Calculated properties

* Bi2SnPb (R3m): PET-MAD-S 1.6 (machine-learned potential) volume 43.2 Å³/atom
* cubic perovskite PbCsF3: PBE+D3(BJ) volume 23.4 Å³/atom; vs measured: volume = 21.77 Å³/atom (diffraction)
* Pb2O3 (P21/c), +1.2% strain applied along the [100] axis: DFT (PBE) volume 16.5 Å³/atom; vs measured: unstrained Pb2O3 (P21/c): volume = 15.28 Å³/atom (diffraction)
* Ir2BaB2 (I4/mmm): DFT (PBEsol) volume 17.3 Å³/atom
* NiAs-type NiTe, (0001)-plane biaxial strain: +1%: MACE-MPA-0 (machine-learned potential) volume 19.0 Å³/atom; vs measured: unstrained NiTe (P63/mmc): volume = 18.15 Å³/atom (diffraction)
* ScZn2Te3F (P-6m2): DFT (PBEsol) volume 20.6 Å³/atom
* B11 AgZr (P4/nmm), (100)-plane biaxial strain: -0.5%: DFT-LDA volume 18.8 Å³/atom; vs measured: unstrained AgZr (P4/nmm): volume = 19.85 Å³/atom (diffraction)
* HfSc2SrO6 (Imm2): SevenNet-0 (machine-learned potential) volume 12.9 Å³/atom
* Zr2CN (P4/mmm): PET-MAD-S 1.6 (machine-learned potential) volume 12.6 Å³/atom
* ilmenite-type NbNaO3, +1% strain applied along the [11-20] axis: PET-OMat-S (machine-learned potential) volume 13.6 Å³/atom; vs measured: unstrained NbNaO3 (R-3): volume = 12.83 Å³/atom (diffraction)
* WTi (Cmmm): DFT (PBEsol) volume 15.6 Å³/atom
* ZnMgO2 (R-3m), -1% strain applied along the [1-100] axis: rigid-ion Morse (force field) volume 9.2 Å³/atom
* GaSbTe3 (Cm), at 1 GPa: PBE+D3(BJ) volume 28.0 Å³/atom
* FeO (I-4m2), at 4.5 GPa: DFT-LDA (remark: doubtful) volume 9.8 Å³/atom; vs measured: FeO (R-3m) at ambient pressure: volume = 10.07 Å³/atom (8 K, diffraction)
* Cd2Hf3Ca3C2 (P-4m2): DFT (PBEsol) volume 20.6 Å³/atom
* alpha-Si3N4 (P31c), (0001)-plane biaxial strain: -1%: DFT (PBE) volume 10.5 Å³/atom; vs measured: unstrained Si3N4 (P31c): volume = 10.49 Å³/atom (diffraction)
* L10 AuAg (P4/mmm): vdW-DF-C09 volume 17.1 Å³/atom
* NbTaAs2P2 (Cm), +2% strain applied along the [001] axis: SevenNet-0 (machine-learned potential) volume 17.6 Å³/atom
* 8H-SiC (P63mc), started as P63mc (form 1): Vashishta (force field) volume 10.3 Å³/atom; vs measured: volume = 10.34 Å³/atom (8-layer polytype, diffraction)
* NiCdZnO3 (Imm2): MACE-MPA-0 (machine-learned potential) volume 13.7 Å³/atom
* ferruccite (NaBF4): PBE+D3(BJ) (remark: doubtful: the cell isn't fully relaxed) volume 12.2 Å³/atom; vs measured: volume = 12.11 Å³/atom (diffraction)
* LuSi2NbO8 (I-4m2), -3% biaxial strain in the (001) plane: DFT-LDA volume 10.2 Å³/atom
* Ti3HfO8 (Cm), (001)-plane biaxial strain: -1.2%: PET-MAD-S 1.6+D3(BJ) (machine-learned potential) volume 12.3 Å³/atom
* PtZrSi4 (Amm2), at 3 GPa: DFT (PBEsol) volume 14.9 Å³/atom
* Ta3Co8Al (R3m), at 15 GPa: DFT (PBE) volume 11.8 Å³/atom
* GaInCdO4 (Imma), (100)-plane biaxial strain: -1.5%: DFT (PBE) volume 13.0 Å³/atom
* Cd (I4/mmm): revPBE volume 23.6 Å³/atom; vs measured: Cd (P63/mmc): volume = 21.59 Å³/atom (diffraction)
* beta-SrBr2: DFT (PBE) volume 34.5 Å³/atom; vs measured: SrBr2 (P4/n): volume = 32.08 Å³/atom (diffraction)
* SrK4Se2F2 (P4/mmm): PBE+D3(BJ) volume 35.9 Å³/atom
* Mo2W2Ge3Si5 (Pm): DFT (PBEsol) volume 13.9 Å³/atom
* AlScLu2O6 (R3): MACE-MPA-0 (machine-learned potential) volume 11.7 Å³/atom
* Zn3InAlO6 (R3m), -1.2% uniaxial strain along [1-100]: DFT (PBEsol) volume 11.4 Å³/atom